Computed values

At the DFT-PBEsol level, NiCuTe (F-43m) shows a B_0 of 120 GPa.
According to hybrid DFT (HSE06), CdP2 (I4122) (on the lattice of CdAs2) has a calculated minimum direct band gap of 1.665 eV. Experiment gives unstrained CdP2 (P43212) a band gap of 2.02 eV (single crystal, 293 K).
At the MACE-MPA-0 (machine-learned potential) level, Pt4TiGa3Ge4 (P-43m) (remark: without LO-TO splitting) shows a highest phonon wavenumber at q = 0 (without LO–TO splitting) of 215 cm-1.
At the PBEsol+DMFT level, TiRh7 (Fm-3m) shows a max. long-lived d moment (PM state) of 0.112 Bohr magnetons, a maximum instantaneous local moment of a d shell of 1.549 Bohr magnetons and a quasiparticle mass enhancement 1/Z of 1.201.
At the PET-MAD-S 1.6 (machine-learned potential) level, BaLaPd2P2 (P-3m1) shows a lowest optical phonon frequency at Γ (imaginary shown as negative) of 73.23 cm-1.
At the hybrid DFT (HSE06) level, Li3LaP2 (P-3m1) shows a calculated minimum direct band gap of 1.444 eV.
At the HISS level, PbCdSnS3 (P3m1) shows a calculated minimum direct band gap of 1.116 eV and a m_h* (harmonic average over directions) of 0.443 m_0.
At the DFT-PBEsol level, Ca5Te3SSe (Cm) (using the Sr5Te3SSe cell parameters) (remark: without LO-TO splitting) shows a highest phonon wavenumber at q = 0 (without LO–TO splitting) of 196 cm-1.
According to hybrid DFT (HSE06), Sr2Sc3InO8 (Cm) (+2.25% isotropic strain within the (100) plane) has a calculated minimum direct band gap of 4.787 eV, a strain energy of 10.75 meV/atom and a direction-averaged in-plane stress σ_ip (positive for tension) of 5.833 GPa.
According to DFT (r2SCAN), Sr2MnWO6 (I4/m) (remark: not the ground state) has a calculated E_g of 0.75 eV.
At the SOGGA level, AuGaI4 (I-4) shows a ΔE_f of -0.49 eV atom⁻¹.
At the DFT (LDA) level, CoIn4 (Pm-3m) shows a calculated E_g of 0.00 eV.
At the WC level, Ga2AlN2P (Imm2) (remark: without LO-TO splitting) shows a highest phonon wavenumber at q = 0 (without LO–TO splitting) of 655 cm-1.
At the EAM (force field) level, TaWAl2 (Pm) (remark: doubtful: it relaxed to a cell whose proportions differ from the given one's by over 8%) shows a polycrystalline shear modulus in the Voigt-Reuss-Hill approximation of 35.63 GPa, a Hill Young's modulus E_H of 97.62 GPa, a Poisson's ratio (Hill) of 0.370, a v_L (polycrystal) of 4.202 km s⁻¹, a polycrystalline transverse sound velocity of 1.909 km s⁻¹ and a Debye temperature from elastic constants of 245.5 K.
At the DFT-PBEsol level, Au7Ge (Fm-3m) shows a ΔE_f of 0.03 eV atom⁻¹.
According to hybrid DFT (HSE06), B3 BeS (-1% isotropic strain within the (111) plane) has a calculated minimum direct band gap of 6.730 eV.